{"compound": "TaTiVGe3", "space_group": "Imm2, no. 44", "system": "under an applied pressure of 10 GPa", "method": "DFT (r2SCAN)", "atomic volume [Å³/atom]": 16}
{"compound": "LuAuPd4", "space_group": "F-43m", "method": "DFT (r2SCAN)", "formation enthalpy [eV atom⁻¹]": -0.6}
{"compound": "PtPd2Co2", "space_group": "I4mm, no. 107", "method": "PET-OMat-S (machine-learned potential)", "atomic volume [Å³/atom]": 14}
{"compound": "VWSTe3", "space_group": "P3m1, no. 156", "system": "lattice fixed to that of WMoSTe3", "method": "r2SCAN+rVV10", "N(E) within ~0.4 eV of EF [states/eV per atom]": 0.229, "spin polarisation near the Fermi level [%]": 4.40, "highest spin moment of any atom [μ_B]": 1.131}
{"compound": "α′-Ag3In", "space_group": "Pm-3m", "method": "DFT (PBEsol)", "volumetric mass density [g/cm^3]": 10.26, "nearest-neighbor distance averaged over all atoms [angstrom]": 2.927, "lattice constant a [angstrom]": 4.140, "average distance from the In site to its 12 nearest neighbors [angstrom]": 2.927, "lab value": "a = 4.144 Å (diffraction)"}
{"compound": "W2CoNiSi2", "space_group": "R-3m", "method": "vdW-DF-C09", "N(E) within ~0.2 eV of EF [states/eV per atom]": 0.738}
{"compound": "Ir3Ce", "space_group": "R-3m, no. 166", "method": "DFT (r2SCAN)", "atomic volume [Å³/atom]": 18, "lab value": "volume 17.65 Å³/atom (diffraction)"}
{"compound": "C6H3F3", "space_group": "C2/c, no. 15", "system": "under an applied pressure of 4.5 GPa", "method": "r2SCAN+D3(BJ)", "electron effective mass [mₑ]": 2.92}
{"compound": "Ta3NaRb2O9", "space_group": "P-3m1, no. 164", "method": "TASK", "electron effective mass [mₑ]": 0.44}
{"compound": "Tl2O6BrCl", "space_group": "R3m, no. 160", "method": "DFT (PBEsol)", "atomic volume [Å³/atom]": 17}
{"compound": "AlV3", "space_group": "Cmcm, no. 63", "method": "DFT (PBEsol)", "calculated Eg [eV]": 0.0, "lab value": "AlV3 (phase not stated): band gap 0 eV (a metal, no gap)"}
{"compound": "SiGe4", "space_group": "R-3m, no. 166", "system": "-1% (11-20) biaxial strain", "method": "DFT (PBEsol)", "atomic volume [Å³/atom]": 22}
{"compound": "Cd4STe3", "space_group": "R3m, no. 160", "method": "rMS-RPBEl", "atomic volume [Å³/atom]": 33}
{"compound": "Ni4Nb3", "space_group": "I4/mmm, no. 139", "system": "-1.5% (110) biaxial strain", "method": "SOGGA", "N(E) within ~0.2 eV of EF [states/eV per atom]": 0.689}
{"compound": "hexagonal GaMn3", "system": "under an applied pressure of 4 GPa", "method": "BEEF-vdW", "remark": "not the ground state", "N(E) within ~0.2 eV of EF [states/eV per atom]": 0.988, "spin polarisation near the Fermi level [%]": 29.04, "highest spin moment of any atom [μ_B]": 2.923, "lab value": "GaMn3 (D0_19, P63/mmc) at ambient pressure: ordered moment 2.4 μB (for Mn)"}
{"compound": "Ni2GdP2", "space_group": "I4/mmm, no. 139", "system": "-0.8% [100] uniaxial strain", "method": "EV93", "net magnetization [μB/atom]": 1.4}